First-principles data

hcp aluminium (#194), -1.6% strain applied along the [0001] axis; PBEsol; atomic volume: 16 Å³ per atom; vs experiment: unstrained Al (Fm-3m): volume = 16.41 Å³/atom (diffraction)
Na2GeBrCl3 (#38); HSE06 (remark: doubtful: the cell and its end members may not have kept one structure); mixing energy relative to Na2GeBr4 and Na2GeCl4 in the Cmmm structure: -4.919 meV per atom
Ba2Pd (#139); MACE-MPA-0 (machine-learned potential); atomic volume: 41 Å³ per atom
In2AlSbAs2 (Cm); PBEsol; atomic volume: 28 Å³ per atom
SrSnTeO6 (#149); PBEsol; atomic volume: 15 Å³ per atom
Co3Al2Ge (#65); HSE06 (remark: without LO-TO splitting); highest Γ-point phonon frequency: 362 cm^-1
Na2LaBiSe4 (#10); r2SCAN; atomic volume: 28 Å³ per atom
CuAuSn8 (#21); LDA; mean density of states in a window of roughly ±0.2 eV centred on E_F: 0.444 states/eV per atom
In3SeS (#10); r2SCAN; lowest ω_opt(Γ) (< 0 if imaginary): 29.23 cm^-1
Ta2Mo3 (#69); HSE06; mean density of states in a window of roughly ±0.2 eV centred on E_F: 0.489 states/eV per atom
PdCuS2 (Pmna), on the lattice of PtCuS2; HSE06; calculated electronic band gap: 0.0 eV
Rb3KSe2 (#115); PET-OMat-S (machine-learned potential); elastic modulus C44: 5.90 GPa; Poisson's ratio (Hill): 0.300; longitudinal wave speed c_L in a polycrystal: 2.835 km s⁻¹; transverse wave speed c_T in a polycrystalline solid: 1.516 km s⁻¹; elastic-constant Debye temperature T_D: 143.6 K